[M08-SO] B2NP [I-42d, #122], at 3 gigapascals: computed min. direct gap = 5.850 eV
[CAM-B3LYP] ordered In0.25Ga0.75Sb [R3m, #160]: computed min. direct gap = 2.435 eV; vs observed: In0.25Ga0.75Sb (alloy, F-43m): band gap 0.5 eV (polycrystal, 300 K, electrical and optical)
[sX-LDA] Sr4GeTe5 [I4/mmm, #139]: computed min. direct gap = 1.475 eV
[ωB97X] BeZn3S4 [I-42m, #121]: computed min. direct gap = 8.694 eV
[HSEsol] ordered CdS0.2Se0.8 [I4/mmm, #139]: computed min. direct gap = 1.210 eV
[HSE06 hybrid DFT] RbIrS2 [R3m, #160], fixed CsIrS2 cell: computed min. direct gap = 2.373 eV
[HSE06 hybrid DFT] ScAuGe [F-43m], +1.6% uniaxial strain along [111]: computed min. direct gap = 1.132 eV
[HSE06 hybrid DFT] caesium dichlorobromide (CsBrCl2) [R-3m, #166]: computed min. direct gap = 4.129 eV, hole effective mass mh* harmonically averaged over directions = 2.695 m_e, G_VRH = 4.55 GPa, aggregate Young's modulus Y (VRH) = 11.79 GPa, C11 = 15.62 GPa, C12 = 7.27 GPa
[r2SCANh] PbCd3Te4 [Cm, #8]: computed min. direct gap = 1.997 eV
[HSEsol] wurtzite aluminum antimonide: computed min. direct gap = 1.554 eV; vs observed: AlSb (zincblende, F-43m): smallest direct gap 2.3 eV (0 K, at zone centre)
[vdW-DF2] Cs2HfCl4Br2 [C2/m, #12]: computed min. direct gap = 3.529 eV
[HSE06 hybrid DFT] BiAsO4 [I41/a]: computed min. direct gap = 4.573 eV
[LDA+SOC] indium monosulfide (InS) [R3m, #160], ε_biax = -1.2% in the (0001) plane: computed min. direct gap = 0.801 eV; vs observed: unstrained InS (orthorhombic, Pnnm): smallest direct gap 2.58 eV (single crystal, 10 K, optical absorption)
[B3PW91] wurtzite cadmium sulphide [P63mc, #186], ε_biax = +1% in the (11-20) plane: computed min. direct gap = 2.232 eV; vs observed: unstrained CdS (wurtzite, P63mc): band gap 2.42 eV (at Γ)
[HSE06+D3(BJ)] 3R-MoSSe [R3m], +1.5% biaxial strain in the (0001) plane: computed min. direct gap = 1.852 eV
[TASK] In5AlSb6 [P3m1, #156]: computed min. direct gap = 0.677 eV
[HSE06 hybrid DFT] RuAl2 [Fddd, #70]: computed min. direct gap = 1.736 eV
[r2SCAN+D3(BJ)-ATM] BaSrLuAsO6 [F-43m, #216]: computed min. direct gap = 4.132 eV
[DD-r2SCANH+SOC] ordered Hg0.2Zn0.8Te [R3m, #160], at 1.5 gigapascals: computed min. direct gap = 1.264 eV
[HISS+SOC] BiTe2 [C2/m, #12]: computed min. direct gap = 0.377 eV
[r2SCAN meta-GGA] K2InF5 [P4/mmm, #123]: computed min. direct gap = 5.578 eV
[DFT (PBEsol)] Na2CuAs [Cmcm, #63], under uniaxial strain of +1% in the [001] direction: computed min. direct gap = 0.622 eV
[SG4] Cu2GaAlO4 [Pmma, #51]: computed min. direct gap = 1.425 eV
[r2SCAN meta-GGA] NiAs-type magnesium telluride [P63/mmc, #194]: computed min. direct gap = 2.733 eV; vs observed: MgTe (F-43m): band gap 3.6 eV